formula; symmetry; case; functional; remark; result; lab value
triclinic Ta2S9; No. 2; -; derived from AMSET without the carriers' screening of phonons (r2SCAN's bands fitted to HSE06's, with spin-orbit coupling), and from the phonons' Boltzmann equation (r2SCAN+rVV10); -; maximum n-type thermoelectric figure of merit at 300 K using the computed κ_L 0.056; -
cubic MgY3C; No. 221; -; G0W0 from r2SCAN; -; "excited-electron lifetime at 2 eV from one-shot GW 4.4 fs; G₀W₀ IMFP for 2 eV electrons 1.0 nm; G₀W₀ IMFP for 5 eV electrons 0.4 nm; G0W0 quasiparticle lifetime of holes 2 eV below the Fermi level 2.6 fs; inelastic scattering length of holes at 2 eV in the G0W0 approximation 1.2 nm"; -
orthorhombic AlSc3O6; No. 36; -; DD-r2SCANH; -; computed electronic band gap 7.0 eV; -
Pb2YSbO6; C2/c; -; HSE06; -; magnetization M 0.0 μB/atom; -
trigonal ZrInS2; No. 164; -; r2SCAN+rVV10; -; "D_calc 4.93 g/cm³; decomposition energy ΔE_d (compound minus competing phases) 36 meV atom⁻¹; cohesive energy 5.00 eV atom⁻¹; electronic density of states at the Fermi level N(E_F) 0.40 per eV per atom"; -
A15 Mo3Ga; Pm-3n; -; r²SCAN; -; "D_calc 9.85 g/cm³; decomposition energy ΔE_d (compound minus competing phases) -120 meV atom⁻¹; cohesive energy 5.11 eV atom⁻¹; electronic density of states at the Fermi level N(E_F) 0.44 per eV per atom"; -
monoclinic barium disulfide; No. 15; -; r2SCAN+rVV10; -; mean atomic volume 29 Å³/atom; volume = 29.04 Å³/atom (diffraction)
monoclinic TaRuO4; No. 12; gap: HSE06, wavelength: 248, period: 100, width: 30, height: 150; Meep, on r2SCAN; -; "248 nm extinction ratio as a wire-grid polarizer 17.0 dB; wire grid polarizer transmission (248 nm) 57 %"; -
trigonal yttrium oxysulfide; -; (0001) surface; r²SCAN; -; E_surf 1.1 J/m^2; -
tetragonal Ta7SrO9; No. 123; -; Ziman's formula (on r2SCAN's electron-phonon coupling, with PBEsol's spin-orbit correction); -; d ln ρ_e-ph/dT at T = 300 K (r2SCAN, SOC-corrected where applicable) 0.396 % per K; -
hexagonal AlSrSi; No. 187; (10-12) surface; r²SCAN; -; E_surf 0.9 J/m^2; -
tetragonal HgBeGe2P4; No. 82; -; r²SCAN; -; "modulus of rigidity 53 GPa; E-modulus 131 GPa"; -
hexagonal V3Zn2O8; No. 186; -; r2SCAN+U; the magnetic order is undecided; "largest local moment 0.81 μB; magnetization 0.26 T; FM stabilisation energy against the most favourable competing order 1 meV per magnetic atom"; -
orthorhombic Sc3Sb2Se; No. 71; -; r2SCAN+rVV10; -; magnetization M 0.0 μB/atom; -
hexagonal In4RhNiTm3; No. 174; (12-30) surface, NM calculation; r2SCAN+rVV10; -; E_surf 1.6 J/m^2; -
orthorhombic Sr3As4; No. 43; -; r²SCAN; -; bulk elastic modulus 41 GPa; -
orthorhombic Ti2SrO5; No. 59; -; Boltzmann equation in r2SCAN; -; "coherence fraction κ_C/(κ_P + κ_C) at 300 K from r2SCAN BTE calculations 4.91 %; ratio of maximum to minimum directional lattice thermal conductivity at 300 K from the Boltzmann transport equation with the r2SCAN functional 2.39; r2SCAN BTE phonon thermal conductivity κ_ph in the direction of poorest heat conduction at 300 K 4.58 W/mK; mean fractional phonon linewidth at T = 300 K from r²SCAN Boltzmann transport calculations 1.56 %; orientationally averaged κ_lat at 300 K from r2SCAN 7.21 W/mK"; -
tetragonal CuPdHf; No. 107; -; r²SCAN; -; "root mean square Fermi velocity 5.79 10⁵ m/s; ħω_p,a 4.70 eV; unscreened plasma frequency along b 4.70 eV; ω_p,c 3.94 eV"; -
half-Heusler SnPtTi; -; -; HSE06; -; "computed lowest direct bandgap 2.21 eV; computed band gap with SOC 1.27 eV; D_calc 10.24 g/cm³; decomposition energy ΔE_d (compound minus competing phases) -257 meV atom⁻¹"; -
tetragonal PbAl2Te; No. 122; temperature: 300, mass of: Al, mass: 114.8; Boltzmann equation in r2SCAN+rVV10, with Al's mass set to 114.8; -; "wave-like tunneling fraction of the lattice thermal conductivity at 300 K from the Boltzmann transport equation in r2SCAN with the mass of one element altered 1.62 %; 4-phonon to total scattering rate ratio τ_4ph⁻¹/τ_tot⁻¹ for heat-carrying modes with one element's mass rescaled (phonon BTE, r2SCAN, 300 K) 16.5 %; phonon mean free path at 50% cumulative lattice thermal conductivity at 300 K (BTE, r2SCAN, one element's mass changed) 176.7 nm; BTE-calculated LTC along the a axis at 300 K using r2SCAN with one element assigned a different mass 5.91 W/mK; κ_L along b at 300 K (r2SCAN, phonon BTE, modified mass for one element) 5.91 W/mK; c-axis lattice thermal conductivity at 300 K from the Boltzmann transport equation in r2SCAN with the atomic mass of one element altered 5.30 W/mK"; -
cubic ErTb6Te8; No. 225; -; r²SCAN; -; mean atomic volume 31 Å³/atom; -
tetragonal ZnPrSbO; No. 129; -; r²SCAN; -; "modulus of rigidity 27 GPa; E-modulus 73 GPa"; -
hexagonal Zr3C2S; No. 194; -; r²SCAN; -; magnetization M 0.0 μB/atom; -
hexagonal SnCu3; No. 194; -; r2SCAN, harmonic; -; "maximum phonon frequency (r2SCAN) 221 1/cm; lowest phonon frequency at cell-doubling wave vectors from r2SCAN (negative values denote imaginary modes) 44 1/cm; r2SCAN first phonon gap ω_top/ω_bottom (no gap = 1) 1; RMS displacement of Sn along one axis at 0 K (r2SCAN) 0.0369 Å; average vibrational frequency of Sn (r2SCAN) 126 1/cm; r²SCAN average force constant of tin 126 N/m"; -
orthorhombic MnTi3; No. 71; (001) surface, NM calculation; r²SCAN; -; E_surf 2.5 J/m^2; -
rhombohedral Y4Ra3O9; No. 155; -; r²SCAN; -; "modulus of rigidity 53 GPa; E-modulus 136 GPa"; -
orthorhombic AgPd5Sc2; No. 55; -; r²SCAN; -; "modulus of rigidity 71 GPa; E-modulus 184 GPa"; -
trigonal ordered Ga0.75Al0.25N; No. 156; wavelength: 670, thickness: 2500, diameter: 30, bias: 5, gap: HSE06, bands: semilocal; HSE06, with r2SCAN's spin-orbit correction; -; computed absorber energy bandgap (E_g) in the photodiode 3.63 eV; -
ScZr2Si2; P4/mbm; -; r2SCAN, from the Fermi surface; -; ⟨ħω_p⟩ 2.51 eV; -
cubic Ga2In6PtO8; No. 225; -; r²SCAN; -; high-frequency dielectric constant ε_∞ (r2SCAN) 6.63; -
rhombohedral GaZnPS; No. 160; -; r2SCAN+rVV10; -; "modulus of rigidity 46 GPa; E-modulus 118 GPa"; -
NaCu4As2; R-3m; -; r2SCAN+rVV10, with independent particles; -; "imaginary refractive index k of the film at 248 nm 1.94; thin-film refractive index (n) at λ = 248 nm 1.93"; -